DFT results

1. tetragonal Ni2NdSb2 in P4/nmm, No. 129: r²SCAN volume per atom 20 Å3/atom
2. tetragonal Cu8Mn in I4/mmm, No. 139: r2SCAN+rVV10 volume per atom 12 Å3/atom
3. tetragonal In2Cs3I7 in I4/mmm, No. 139: r2SCANh volume per atom 48 Å3/atom
4. monoclinic Mo2Y2C3 in C2/m, No. 12: GGA-PBEsol volume per atom 14 Å3/atom
5. Sr-gehlenite (Al2Sr2SiO7) in Cmm2, No. 35: r²SCAN volume per atom 14 Å3/atom
6. DyAgTe2 in P-421m: r²SCAN volume per atom 30 Å3/atom
7. rhombohedral YLa3O6 in R-3, No. 148: r²SCAN volume per atom 17 Å3/atom
8. trigonal VSr2Cl6 in P321, No. 150: r²SCAN volume per atom 29 Å3/atom
9. monoclinic CrSr11Ba24O36 in Pm, No. 6: r2SCAN0 volume per atom 20 Å3/atom
10. tetragonal Pd40CoMg8Sb7 in I4/mmm, No. 139: r²SCAN volume per atom 17 Å3/atom
11. monoclinic AuBi3O6 in P2/m, No. 10: r²SCAN volume per atom 15 Å3/atom
12. Au12ZnIn3 in Pmm2: r²SCAN volume per atom 18 Å3/atom
13. SrMg2Sb2 in P-3m1: r2SCAN+rVV10 volume per atom 30 Å3/atom [measured: volume = 29.96 Å³/atom (diffraction)]
14. rhombohedral Y2PI2 in R-3m, No. 166: r2SCAN+D4 volume per atom 31 Å3/atom
15. Y3GeN2 in C2/m: r²SCAN volume per atom 18 Å3/atom
16. RhIn2 in P4/mmm: r²SCAN volume per atom 21 Å3/atom